First-principles data

Task: estimate the r2SCAN meta-GGA result for orthorhombic Fe3Ni3Al2Si12 in Imm2.
Answer: magnetic moment 0.0 μB/atom

Q: What does r2SCAN+rVV10 give for beta-SO3 in P21/c?
A: The shear modulus is 7.9 GPa and the Young's modulus is 19.8 GPa.

Q: What does optB86b-vdW give for Pt4SbTe7 in P3m1?
A: The density is 9.97 g/cm³, the energy above competing phases is 5 meV/atom and the states at Fermi level is 0.27 per eV per atom.

Q: What does r2SCAN+D4 give for monoclinic SbAs3TeS5 in P21?
A: The formation energy is -0.2 eV/atom.

Q: What does r2SCAN meta-GGA give for orthorhombic LaGdRhTe3 in Cmcm?
A: The bulk modulus is 59 GPa.

Task: estimate the DFT (PBE) result for cubic lithium hydride (LiH) in I-43d.
Answer: magnetic moment 0.0 μB/atom

Task: estimate the HSE06 hybrid DFT result for orthorhombic PdSeS in Pca21.
Answer: theoretical least direct gap 1.47 eV
Measurements on PdSeS (alloy, Pbca) find a band gap of 0.65 eV.

Task: estimate the r2SCAN meta-GGA result for rhombohedral copper(I) perrhenate (CuReO4) in R3.
Answer: volume 21 Å³/atom

Q: What does r2SCAN meta-GGA give for monoclinic Ca2CrNbO6 in P21/c?
A: The largest atomic moment is 2.35 μB, the magnetisation is 0.00 T and the lead of parallel spins over the best other order is -18 meV per magnetic atom.

Q: What does r2SCAN+U give for monoclinic Cr3(BO3)2 in C2/m?
A: The density is 3.37 g/cm³ and the energy above competing phases is 152 meV/atom.

Q: What does r2SCAN meta-GGA give for tetragonal Ba2TcO4 in I4/mmm?
A: The density is 6.67 g/cm³, the energy above competing phases is -25 meV/atom and the cohesive energy is 5.67 eV/atom.

Q: What does r2SCAN+rVV10 give for rhombohedral NaPd2AlO6 in R3?
A: The density is 5.79 g/cm³, the energy above competing phases is 90 meV/atom and the cohesive energy is 4.47 eV/atom.